{"formula": "atomic S on the Ni/Si-terminated NiSi(111) surface", "case": "axes b < a < c, 1.3 S atoms/nm², most stable site", "xc": "rev-vdW-DF2", "ν_min(S) (lowest of 3 modes, fixed host) [cm⁻¹]": 109, "second lowest of the three S normal-mode frequencies in a rigid host [cm⁻¹]": 214, "highest of the three S normal-mode frequencies in a rigid host [cm⁻¹]": 304}
{"formula": "Cl substituting for Si at the coincidence interface of Si-terminated CoSi2(111) with N-terminated wurtzite AlN(000-1)", "case": "1.10 nm² of interface per solute atom, surface cell ratio 9:13, relative rotation 13.9°, residual AlN strain 0.7% / 0.7%", "xc": "DFT-r2SCAN", "remark": "this method missed its lab check; an idealized interface, with no sites tried inside the AlN; may not be fully relaxed; the conductor would break within itself first", "Rice-Wang embrittlement energy per solute atom, signed negative for embrittlers and positive for cohesion enhancers, solute ending up on the CoSi2 fracture surface [eV]": -1.66, "ΔW_sep/A, solute on the CoSi2 fracture surface [J/m²]": -0.24}
{"formula": "isolated neutral Sb–Sb atom pair", "case": "zero of energy at infinitely separated atoms, lowest electronic state obtained", "xc": "scalar-relativistic Hartree-Fock", "remark": "not checked against measurements", "interatomic potential at 0.8 Å [eV]": 762.1, "interatomic potential at 0.9 Å [eV]": 489.0, "interatomic potential at 1 Å [eV]": 310.8, "interatomic potential at 1.1 Å [eV]": 199.1, "interatomic potential at 1.2 Å [eV]": 129.7, "interatomic potential at 1.3 Å [eV]": 85.98}
{"formula": "NH3* + F* → NH2* + HF* on Si-terminated C54-TiSi2(111)", "xc": "RPBE//rev-vdW-DF2", "E_act vs. separately adsorbed reactants [eV]": 0.89}
{"formula": "the gas-phase dissociative ionization e⁻ + InMe3(OH2) → InMe3 + H2O⁺ + 2 e⁻", "xc": "B2GP-PLYP-D3(BJ)//ωB97X-D3(BJ)", "remark": "not checked against measurements", "thermodynamic threshold energy at 0 K [eV]": 12.86}
{"formula": "Σ77 (8-23)[11-2] symmetric tilt grain boundary in CsCl-type RhAl", "xc": "DFT-PBEsol", "remark": "not checked against measurements", "work of separation, W_sep [J/m²]": 3.48}
{"formula": "the reaction 13/6 TaSi2(s) + Ta(CH3O)5(g) → 5/2 SiO2(s) + 11/6 SiC(s) + 19/6 TaC(s) + 15/2 H2(g)", "xc": "rev-vdW-DF2", "remark": "this method missed its lab check, putting depositions too far uphill", "ΔEel for the reaction [eV]": -8.92, "Gibbs free energy of reaction at 200 °C and 1 bar partial pressure of each gas [eV]": -13.19, "Gibbs free energy of reaction at 300 °C and 1 bar partial pressure of each gas [eV]": -13.74, "Gibbs free energy of reaction at 400 °C and 1 bar partial pressure of each gas [eV]": -14.31}
{"formula": "amorphous In-Zn oxide (In:Zn = 1:2)", "case": "O atom (bonded to 3 In and 1 Zn; 2.63 Å from the defect) at interstitial H (charge +1; as a hydroxyl; nearest metals Zn at 2.5 Å, In at 2.5 Å, In at 2.7 Å, In at 2.7 Å and In at 2.8 Å)", "xc": "LAK on r2SCAN geometries", "remark": "such values missed their lab check; a learned potential made the glass; the sign means little, as η is near 1", "NQCC C_Q for ¹⁷O [MHz]": -2.19}
{"formula": "gas-phase reaction HfCp2Cl2 + SiH3NHSiH3 → Hf(N(SiH3)2)CpCl2 + CpH", "case": "second reactant: a molecular model of an imide bridge; surface modeled: silicon nitride", "xc": "transition-state theory with Eckart tunneling on r2SCAN-D4//ωB97X-D3(BJ)", "remark": "not checked against measurements", "decadic logarithm of the reaction rate constant in cm³ per molecule per second at 100 °C in the high-pressure limit": -31.7, "decadic logarithm of the reaction rate constant in cm³ per molecule per second at 200 °C in the high-pressure limit": -28.5, "decadic logarithm of the reaction rate constant in cm³ per molecule per second at 300 °C in the high-pressure limit": -26.4, "decadic logarithm of the reaction rate constant in cm³ per molecule per second at 400 °C in the high-pressure limit": -24.8}
{"formula": "dissociative electron capture by Se(NH2) in the gas phase to form Se⁻ and NH2", "xc": "PBE0-D3(BJ)//ωB97X-D3(BJ)", "remark": "not checked against measurements", "thermodynamic threshold energy at 0 K [eV]": 0.80}
{"formula": "cleavage of hydrogen from surface-bound SiH3CH3, with SiH2CH3 and H both staying adsorbed, on CoSi2(111) terminated by silicon", "xc": "harmonic transition-state theory on r2SCAN+rVV10//rev-vdW-DF2", "remark": "the same calculation in rev-vdW-DF2 missed its lab check on barriers", "log10 k_fwd (s⁻¹) at 200 °C": 9.8, "log10 k_fwd (s⁻¹) at 300 °C": 10.1, "log10 k_fwd (s⁻¹) at 400 °C": 10.3, "log10 of the backward rate constant in site⁻¹ s⁻¹ at 300 °C and unit coverages": 0.4, "log10 of the reaction probability per incident gas molecule at 300 °C": -2.5}
{"formula": "Σ99 (557)[1-10] symmetric tilt grain boundary in diamond-cubic Si", "xc": "DFT-PBEsol", "remark": "from thin grains and few k-points, so it can be tenths of an eV off; a lower structure may exist; the cell has a built-in field; may depend on the cell's size", "highest occupied level relative to the bulk VBM [eV]": -0.14, "energy of the lowest empty state relative to the bulk conduction-band edge [eV]": 0.04}
{"formula": "Zn(C5H7O2)2 on hydroxylated α-Al2O3(0001) with 15.3 bridging OH per nm²", "case": "associative (non-dissociative) adsorption at 0.73 nm⁻²", "xc": "r2SCAN+rVV10", "surface distortion energy [eV]": 0.25, "adsorbate strain energy (distortion/interaction analysis) [eV]": 0.90, "adsorbate-slab interaction energy, excluding deformation energies [eV]": -3.14, "non-local van der Waals contribution to the adsorption energy [eV]": -0.89}
{"formula": "*CCHCHCHC + *O → *CCHCHCC + *OH on Ru(10-15)", "xc": "rev-vdW-DF2", "remark": "this method missed its lab check", "E_act vs. separately adsorbed reactants [eV]": 1.84}
{"formula": "gas-phase oxygen transfer Ru(tmm)(CO)2 + N2O → RuO(tmm)(CO)2 + N2", "case": "tmm: trimethylenemethane", "xc": "transition-state theory with Eckart tunneling on PW6B95-D3(BJ)//ωB97X-D3(BJ)", "remark": "the same calculation in ωB97M-V missed its lab check on rates; needs a change of spin, so may be far slower", "common logarithm of the limiting high-pressure second-order rate constant in cm³/(molecule·s) at 100 °C via the singlet pathway": -31.0, "common logarithm of the limiting high-pressure second-order rate constant in cm³/(molecule·s) at 200 °C via the singlet pathway": -27.1, "common logarithm of the limiting high-pressure second-order rate constant in cm³/(molecule·s) at 300 °C via the singlet pathway": -24.6, "common logarithm of the limiting high-pressure second-order rate constant in cm³/(molecule·s) at 400 °C via the singlet pathway": -22.8}
{"formula": "sellaite (MgF2)", "case": "copper interstitial defect", "xc": "r2SCAN with HSE06 band edges", "remark": "a lower state may be missing; less sure for a partly filled d or f shell; a charge may not be stable; the host's gap may be too narrow", "E(+/0) - E_VBM [eV]": 7.71, "E_CBM - E(+/0) [eV]": 1.76, "E(0/-) - E_VBM [eV]": 7.75, "E_CBM - E(0/-) [eV]": 1.71}
{"formula": "the gas-phase dissociative electron attachment e⁻ + Mg(NEt2)(OH) → Mg(OH)⁻ + NEt2", "xc": "r2SCAN-D4//ωB97X-D3(BJ)", "remark": "not checked against measurements", "thermodynamic threshold energy at 0 K [eV]": 1.72}
{"formula": "elementary step CH3N* → CH2N* + H* at the Al/Co-terminated (110) surface of CoAl", "xc": "rev-vdW-DF2", "remark": "not checked against measurements", "ΔE_rxn (species adsorbed separately) [eV]": -0.45}
{"formula": "polar orthorhombic (Pca21) Hf0.75Zr0.25O2 with uncompensated vacancies on 3.12% of the O sites", "case": "stress-free, one quasi-random Hf24Zr8O62 cell, single domain, axis 1 the long one and 3 along the polarization as counted from fluorite", "xc": "r2SCAN+rVV10", "remark": "not checked against measurements", "C11 [GPa]": 392, "C22 [GPa]": 395, "C33 [GPa]": 365, "C23 [GPa]": 126, "C13 [GPa]": 115, "C12 [GPa]": 155}
{"formula": "amorphous-phase Si2N2O", "case": "reaction Si-O + H2 → Si-H + H-O of one molecule with one Si-O bond, one typical bond, r = 1.64 Å, θ(Si–O–Si) = 157°, nearest neighbors of attacked Si: 1 O and 3 N, of leaving O: 2 Si", "xc": "r2SCAN+rVV10", "remark": "this method missed its lab check on reaction energies; a learned potential made the glass", "reaction energy relative to the gas-phase molecule and the pristine glass (negative = exothermic) [eV]": 1.82}
{"formula": "Hf(NMe2)4 adsorbed on bare monoclinic HfO2(-111)", "case": "associative (non-dissociative) adsorption at 0.76 nm⁻²", "xc": "ωB97M-V//r2SCAN+rVV10", "remark": "not checked against measurements", "adsorbate binding energy Eb (more negative = stronger binding) [eV]": -4.24}
{"formula": "gaseous ZrH3Cl⁻", "case": "doublet, anion of: chlorotrihydridozirconium", "xc": "ωB97X-D3(BJ)", "smallest zirconium–hydrogen internuclear separation (central atom to ligand) [Å]": 1.922, "center-to-ligand d_max(Zr–H) [Å]": 1.935, "Zr-Cl internuclear distance [Å]": 2.451, "minimum bond angle θ(Cl–Zr–H) [°]": 106, "largest ∠Cl–Zr–H [°]": 125, "smallest hydrogen–zirconium–hydrogen angle [°]": 101}
{"formula": "cubic Li3Pd", "sg": "#225", "expt.": "a = 6.187 Å (diffraction)", "xc": "DFT-r2SCAN", "unit-cell parameter a [Å]": 6.142}
{"formula": "the aqueous cleavage of the Ga-O bond of Ga(OH)2(H2O)-OSn(OH)3 (a cluster model of an oxide of In, Ga, Zn or Sn, such as IGZO or ITO) by water", "case": "3 further explicit waters, in pure water, hydrolysis", "xc": "ωB97M-V/SMD//B3LYP-D4", "remark": "this method missed its lab check; includes the metal's uptake of water; the metal may hold too few waters; forms with a further bridge, which can be much lower, were left out", "free energy of the pre-reaction complex with respect to the isolated reactants at 25 °C [kJ mol⁻¹]": -44.2, "ΔG(separated reactants → TS) at 25 °C for Ga–O rupture [kJ mol⁻¹]": -15.5, "G(product complex) − G(separated reactants) at 25 °C [kJ mol⁻¹]": -36.7}